DFT results

[rev-vdW-DF2] Nb3WTe2S6 (Imm2): net magnetic moment = 0.00 μB per atom
[r2SCAN meta-GGA] Ge2 Mg2 P3 Sb1 (C2): net magnetic moment = 0.00 μB per atom
[r2SCAN meta-GGA] Nb1 P2 Sc3 (Pmc21): net magnetic moment = 0.01 μB per atom
[r2SCAN+rVV10] Al1 In1 Li2 Te4 (I-4): lattice thermal conductivity along a at 300 K by the Boltzmann equation in r2SCAN = 3.98 W/(m K), lattice thermal conductivity along b at 300 K by the Boltzmann equation in r2SCAN = 3.98 W/(m K), lattice thermal conductivity along c at 300 K by the Boltzmann equation in r2SCAN = 5.33 W/(m K), free path beyond which half of the heat is carried at 300 K by the Boltzmann equation in r2SCAN = 98.1 nm, mean lattice thermal conductivity with one isotope of each element at 300 K by the Boltzmann equation in r2SCAN = 4.53 W/(m K), share of the heat-carrying phonons' scattering that is by four-phonon collisions at 300 K by the Boltzmann equation in r2SCAN = 17.3 %
[r2SCAN meta-GGA] Sb1 Sc5 Te4 (I4/m), (110) surface plane: surface energy = 0.54 J/m²
[r2SCAN+rVV10] Ba2 Cu6 P3 (P-6m2): net magnetic moment = 0.00 μB per atom
[Eliashberg theory (on r2SCAN's linear response, with PBEsol's spin-orbit correction)] rock-salt protactinium nitride: Sommerfeld coefficient γ in r2SCAN, with any correction for spin-orbit coupling = 2.85 mJ/(mol K²), superconducting temperature by anisotropic Eliashberg theory in r2SCAN, with any correction for spin-orbit coupling = 0.0 K, electron-phonon coupling λ = 0.11, superconducting temperature by isotropic Eliashberg theory = 0.0 K, product of λ and the phonons' mean square energy in r2SCAN, with any correction for spin-orbit coupling = 106 meV², logarithmic mean energy of the phonons that couple in r2SCAN, with any correction for spin-orbit coupling = 22.9 meV
[r2SCAN+rVV10] calcium hexafluoroplatinate (R-3): volume = 13.9 Å³ per atom [observed: volume 14.64 Å³/atom (diffraction)]